{"compound": "Y3C2Br", "space_group": "P-3m1", "system": "+1.5% biaxial strain in the (0001) plane, other dimensions held", "method": "PET-OMat-S (machine-learned potential)", "remark": "without LO-TO splitting", "top optical phonon [cm⁻¹]": 498}
{"compound": "CuAlI4", "system": "sheet", "method": "PBE+D3(BJ)", "remark": "without LO-TO splitting", "top optical phonon [cm⁻¹]": 302}
{"compound": "SnGeSi2O8", "space_group": "Pmmm", "method": "PBE", "remark": "without LO-TO splitting", "top optical phonon [cm⁻¹]": 880}
{"compound": "rock-salt TiC", "space_group": "Fm-3m", "system": "at 4 GPa", "method": "MEAM (force field)", "remark": "without LO-TO splitting", "top optical phonon [cm⁻¹]": 692}
{"compound": "Mg2SiO4", "space_group": "P-3m1", "system": "-3% biaxial strain in the (10-10) plane", "observed": "unstrained Mg2SiO4 (spinel, Fd-3m): highest zone-centre phonon = 837 cm⁻¹ (powder, micro-Raman)", "method": "rigid-ion Morse (force field)", "remark": "without LO-TO splitting", "top optical phonon [cm⁻¹]": 913}
{"compound": "hafnium germanate (HfGeO4)", "space_group": "Cmmm", "method": "PBE", "remark": "without LO-TO splitting", "top optical phonon [cm⁻¹]": 774}
{"compound": "griceite (lithium fluoride)", "system": "under uniaxial strain of +1.6% in the [001] direction, other dimensions fixed", "observed": "unstrained LiF (Fm-3m): highest zone-centre phonon = 305.2 cm⁻¹", "method": "PBEsol", "remark": "without LO-TO splitting", "top optical phonon [cm⁻¹]": 308}
{"compound": "LiNi2Si", "space_group": "P63/mmc", "method": "SevenNet-l3i5 (machine-learned potential)", "remark": "without LO-TO splitting", "top optical phonon [cm⁻¹]": 439}